DFT results

Crystal; Space group; System; measured; Functional; Remark; Result
MgAgAs-type ScAuSn; -; -; -; HSE06; -; calculated band gap 0.32 eV
beryllium telluride BeTe; F-43m; -; -; r2SCAN; another defect is cheaper; energy of the cheapest swap of two unlike atoms 9.85 eV
MgGa2Te2Se2; C2; -; -; r²SCAN+rVV10; -; static permittivity that screens a point charge 9.6
Y-Cu-Al compound Y3Cu9Al2; Immm; -; -; r²SCAN+rVV10; -; "elongation of the equilibrium shape 1.05; flatness of the equilibrium shape 1.023; share of the equilibrium shape on its main form of face 36 %; mean surface energy of the equilibrium shape 1.62 J/m²; formation energy of a 5 nm particle -0.076 eV per atom; sphericity of the equilibrium shape 0.96"
geikielite (MgTiO3); R-3; -; density = 3.85 g/cm³ (hexagonal, 298 K); r2SCAN; -; "density 3.90 g/cm³; energy above competing phases -20 meV/atom; cohesive energy 6.22 eV/atom"
L12-ordered CoPd3; -; -; -; r2SCAN; -; "density 11.03 g/cm³; energy above competing phases 34 meV/atom; cohesive energy 4.25 eV/atom"
Sc-Co-In compound Sc5Co2In4; Pbam; -; -; r2SCAN; -; "largest atomic moment 1.03 μB; magnetisation 0.00 T; size of the spin polarisation at Fermi level 0.00 %; lead of parallel spins over the best other order -10 meV per magnetic atom"
La2Ti2SiO9; C2/m; -; -; HSE06; -; calculated least direct gap 4.27 eV
spinel MgRh2O4; -; -; -; DD-RSH-CAM with spin-orbit coupling; -; calculated band gap 4.19 eV
CaGe2O5; P-1; -; -; HSE06; -; calculated band gap 4.62 eV
indium tin selenide In4SnSe8; R3m; start: HSE06; -; G₀W₀@HSE06; -; "least direct gap by G0W0 from HSE06 0.90 eV; excess of the least direct gap over the band gap by G0W0 from HSE06 0.12 eV"
yttrium indium oxide YInO3; P63cm; -; band gap = 3.8 eV (powder, diffuse reflectance edge); HSE06; -; "calculated least direct gap 3.87 eV; calculated band gap with spin-orbit coupling 3.57 eV"
Dy2O2(SO4); C2/c; -; -; r²SCAN+rVV10; -; bulk modulus 144 GPa
lithium gold germanide Li2AuGe; F-43m; -; -; r²SCAN+rVV10; -; bulk modulus 75 GPa
PrTa3O9; P21/m; -; -; r2SCAN; -; formation energy -3.30 eV/atom
Cu7Zn4Sn; P-1; -; -; r2SCAN; -; net magnetic moment 0.00 μB/atom
cerium nickel ruthenium boride Ce2Ni3Ru3B4; P6/mmm; -; -; r2SCAN; -; bulk modulus 205 GPa
SrGeSe2(010); P21/c; -; -; r2SCAN; -; surface energy 0.26 J/m2
rubidium oxide RbO3; P21; -; -; r2SCAN; the magnetic order is undecided; "largest atomic moment 0.30 μB; magnetisation 0.17 T; lead of parallel spins over the best other order -1 meV per magnetic atom"
platinum germanide Pt5Ge2; P4/mmm; (113)-oriented surface; -; r2SCAN; -; surface energy 1.36 J/m2
strontium silver germanide Sr2AgGe3; Fmmm; -; -; r2SCAN; -; energy of the cheapest swap of two unlike atoms 0.82 eV
Ge2SiSe6; Ibam; -; -; r2SCAN; -; electronic permittivity by r2SCAN 6.94
delafossite LaCuO2; -; -; -; HSE06; -; calculated band gap 3.91 eV
cadmium gallium tin arsenide CdGa2SnAs4; I-42m; -; -; r2SCAN; -; "density 5.47 g/cm³; energy above competing phases 25 meV/atom; cohesive energy 2.99 eV/atom"
barium lanthanum oxide BaLa2O2; P-3m1; (01-12)-oriented surface; -; r2SCAN; -; work function 2.45 eV
Y-W-Ru compound YW15Ru48; Fmm2; -; -; r2SCAN; -; volume 14.2 Å³/atom
cubic PbHfO3; -; -; PbHfO3 (orthorhombic perovskite, Pbam): bulk modulus = 142 GPa; r²SCAN+rVV10; -; bulk modulus 183 GPa
mercury beryllium selenide HgBeSe2; Pna21; -; -; r²SCAN+rVV10; -; "flatness of the equilibrium shape 1.01; mean surface energy of the equilibrium shape 0.468 J/m²; formation energy of a 5 nm particle -0.480 eV per atom"
aluminum titanium nitride Al2Ti5N3; R-3m; (01-18)-oriented surface; -; r2SCAN; -; surface energy 2.06 J/m2
Sc2O; I41/amd; -; -; r2SCAN; -; bulk modulus 121 GPa
scandium nickel germanide ScNi4Ge2; P42/mnm; -; -; RPBE; -; "adsorption energy of H by RPBE -0.55 eV; adsorption energy of CH3 by RPBE 0.56 eV; adsorption energy of H less that of CH3 by RPBE -1.11 eV"
Ruddlesden-Popper K3Mn2F7(001); -; -; -; r²SCAN+U+rVV10; -; "semilocal electron affinity 0.46 eV; semilocal ionisation energy 4.31 eV"